First-principles data

Within vdW-DF-C09, AlB7N8 in Cm (at 1 GPa) is found to have a mean electron mass of 1.79 m_e.
NbAlO4 in P-4m2 was studied in PBE, where its volume equals 10.1 Å³/atom.
ordered Ga0.5Al0.5As0.5Sb0.5 in Pmm2 was studied in HSE06, where its computed band gap equals 0.79 eV.
Within PBE0@PBE, an ultrathin sheet of Sb2STe2 (-1.2% biaxial strain in its plane) is found to have an ionization energy of 5.82 eV.
Within r2SCAN+rVV10, an ultrathin sheet of ordered W0.5Mo0.5SSe (+3.2% biaxial strain in its plane) is found to have an energy relative to the unstrained cell of 30.56 meV/atom and a mean in-plane stress, positive in tension of 4.753 N/m.
Within r2SCAN, NbCuO3 in R-3c is found to have an energy of formation of -2.15 eV/atom.
Within PET-OMat-S (machine-learned potential), In4Cu3Co in P3m1 is found to have an energy of formation of 0.27 eV/atom.
Ni3Pd3FeTi in P-4m2 was studied in SevenNet-l3i5 (machine-learned potential), where its shear modulus (Hill average) equals 60.42 GPa, its Young's modulus (Hill average) equals 163.0 GPa, its elastic constant C11 equals 231.6 GPa, its elastic constant C12 equals 152.1 GPa, its elastic constant C13 equals 151.3 GPa and its elastic constant C33 equals 250.0 GPa.
Within PBEsol, AgLuS2 in R-3m is found to have an elastic constant C13 of 59.99 GPa, an elastic constant C33 of 91.70 GPa, an elastic constant C44 of 5.28 GPa and a Poisson's ratio (Hill average) of 0.400.
Cu4CoIrMoW in Amm2 was studied in rev-vdW-DF2, where its computed band gap equals 0.00 eV.
Within PET-OMAD-S (machine-learned potential), an ultrathin sheet of MoS2 is found to have a lowest optical phonon at the zone centre (negative if imaginary) of 266.0 cm⁻¹.
ordered Mg0.5Cd0.5Se in Pmn2_1 was studied in PBE+D3 (remark: doubtful: it includes the strain energy of another functional's geometry), where its energy relative to the I-42d order equals 0.055 meV/atom.
LiF in Fm-3m (-0.8% uniaxial strain along [001]) was studied in LDA, where its lowest optical phonon at the zone centre (negative if imaginary) equals 342.1 cm⁻¹, its mean electronic relative permittivity equals 2.120, its long-wavelength refractive index (mean over directions) equals 1.456 and its birefringence (extraordinary less ordinary index) equals -0.002. When unstrained LiF (Fm-3m) is measured, the refractive index is 1.392 (at 632.8 nm). When unstrained LiF (rocksalt, Fm-3m) is measured, the electronic permittivity is 1.92 (long-wavelength electronic).
Within PBE, CoRuNb2 in P4/mmm is found to have a net moment of 0.00 μB/atom.
Zn4Ca3Sb4 in Immm was studied in PBEsol, where its density of states within about 0.4 eV of the Fermi level equals 0.277 states/eV per atom.
AlGa2ScO6 in Cm was studied in PBE (remark: doubtful), where its hole mass (harmonic mean over directions) equals 2.624 m_e.
Within SevenNet-l3i5 (machine-learned potential), PbSi7C4Ge4 in P3m1 is found to have a lowest optical phonon at the zone centre (negative if imaginary) of 21.52 cm⁻¹.
LiCuHgI4 in P222 was studied in MACE-MPA-0 (machine-learned potential), where its volume equals 37.3 Å³/atom.
tetragonal PdS (at 3 GPa) was studied in PBE, where its volume equals 17.2 Å³/atom. Experimentally, PdS (P42/m) at ambient pressure has a volume of 17.07 Å³/atom (diffraction).
Within PET-MAD-S 1.6 (machine-learned potential), CuO in Fm-3m (at 4 GPa) is found to have a volume of 9.0 Å³/atom. As measured, CuO (C2/c) at ambient pressure has a volume of 10.13 Å³/atom (diffraction).
TiSiO4 in P2 (-1.5% uniaxial strain along [001]) was studied in PBEsol, where its lowest optical phonon at the zone centre (negative if imaginary) equals 35.23 cm⁻¹.
ordered Si0.5Ge0.5 in P6_3/mmc (+2.4% uniaxial strain along [11-20]) was studied in Tersoff (force field), where its energy relative to the unstrained cell equals 5.473 meV/atom and its uniaxial stress, positive in tension equals 3.450 GPa.
Within r2SCAN, CV2 in P-3m1 (+2.25% biaxial strain in the (0001) plane) is found to have a density of states within about 0.2 eV of the Fermi level of 0.462 states/eV per atom, a mean Fermi velocity of 2.302 10⁵ m/s, an energy relative to the unstrained cell of 18.49 meV/atom and a mean in-plane stress, positive in tension of 11.63 GPa.
GaInO3 in R32 (-1.5% uniaxial strain along [0001]) was studied in PBEsol, where its volume equals 11.1 Å³/atom. When unstrained GaInO3 (P63/mmc) is measured, the volume is 11.42 Å³/atom (diffraction).
GaScO3 in R32 (R32 order with 12% unlike pairs) was studied in MACE-MPA-0 (machine-learned potential), where its bulk modulus equals 180 GPa.
Within PET-OMAD-S (machine-learned potential), ordered In0.5Ga0.5P0.25Sb0.75 in P3m1 is found to have a volume of 29.1 Å³/atom.
Within LDA, CdSe2O5 in C2/c is found to have a mean electron mass of 0.80 m_e.
cubic ReO3 (+0.5% biaxial strain in the (110) plane) was studied in WC, where its mean Fermi velocity equals 8.705 10⁵ m/s, its energy relative to the unstrained cell equals 0.951 meV/atom and its mean in-plane stress, positive in tension equals 2.262 GPa.
Within PBEsol, TiGeSi in F222 is found to have a volume of 14.6 Å³/atom.
Within r2SCAN, AlW2Hf2C3 in P-3m1 is found to have an energy of formation of -0.41 eV/atom.
Al11NiTa4 in C222 (+2% biaxial strain in the (001) plane, other dimensions held) was studied in SevenNet-0 (machine-learned potential), where its energy relative to the unstrained cell equals 11.46 meV/atom and its mean in-plane stress, positive in tension equals 5.567 GPa.
Within PBE0@PBE, SnSi5Ge6 in Pmm2 (+1.5% uniaxial strain along [010], other dimensions held) is found to have a computed smallest direct gap of 1.353 eV.